SrLaPdIn (space group F-43m) by hybrid DFT (HSE06) => computed band-gap energy 0.00 eV
MoZnN2 (space group P63/mmc), (0001) in-plane biaxial strain of +1%, no out-of-plane cell relaxation by SevenNet-0 (machine-learned potential) => E(ε) − E(0) 4.128 meV per atom, average in-plane stress (σ_xx + σ_yy)/2 (tensile > 0) 6.374 GPa
Cs3NaW2O8 (space group P-3m1) by DFT (r2SCAN) => formation energy -2.36 eV/atom
Co2SrB2N (space group I4/mmm), at p = 5 GPa by r2SCAN+SOC => D(E) averaged from about 0.2 eV below to about 0.2 eV above E_F 0.707 states/eV per atom
SnV3C2Ge2 (space group Pmm2) by DFT (PBEsol) => density 5.463 g/cm3, average nearest-neighbor distance 2.084 Å, lattice parameter a 3.376 Å, lattice parameter b 3.407 Å, cell length c 11.65 Å, mean distance d_avg of the 2 nearest atoms from the V site 1.891 Å
BaSrO2 (space group P4/mmm) by hybrid DFT (HSE06) (remark: doubtful: it includes the strain energy of another functional's geometry) => energy of mixing ΔE_mix (reference states: BaO and SrO, both in space group Fm-3m) 46.01 meV per atom
Ca6Se3O2 (space group C2/m), +0.5% biaxial strain in the (001) plane by DFT (r2SCAN) => lattice parameter a 6.628 Å, lattice parameter b 11.88 Å, cell length c 6.683 Å, density 3.362 g/cm3, average nearest-neighbor distance 2.598 Å, shortest Se–neighbor distance in the first coordination shell 2.823 Å
Ti2ZnPb (space group P4/mmm), on the lattice of Ti2ZnGa by HSEsol => computed band-gap energy 0.00 eV
Ni4PdCo (space group Cmmm), (001) in-plane biaxial strain of +2.25%, no out-of-plane cell relaxation by PET-OMat-S (machine-learned potential) => E(ε) − E(0) 13.77 meV per atom, average in-plane stress (σ_xx + σ_yy)/2 (tensile > 0) 8.034 GPa
TlAgSe2O8 (space group C2/m) by PET-MAD-S 1.6 (machine-learned potential) (remark: without LO-TO splitting) => highest-frequency Γ mode without LO–TO splitting 925 cm-1
Ga2Ag2S3Te (space group C2), -1.5% isotropic strain within the (001) plane by hybrid DFT (HSE06) => longest Te–neighbour distance in the first coordination sphere 2.781 Å, strain component in the direction normal to (001) 1.497 %
Co2LaSb2 (space group Fmmm) by PBEsol+SOC => magnetic moment per atom 0.34 μB/atom
AlSiCN (space group P3m1), -3% isotropic strain within the (11-20) plane by HSE12s => computed band-gap energy 4.20 eV
NbZrHf2N4 (space group P4mm) by PET-OMat-S (machine-learned potential) => bulk modulus B_0 255 GPa
PbC2N2S2 (space group P-1) by DFT (r2SCAN) => computed E_g (direct) 3.329 eV
YTaO4 (space group I-4m2), on the lattice of ScTaO4 by DD-r2SCANH => computed band-gap energy 5.19 eV; vs expt.: YTaO4 (P2/c): optical gap 5.1 eV (at an unstated temperature, from absorption and luminescence, on a powder)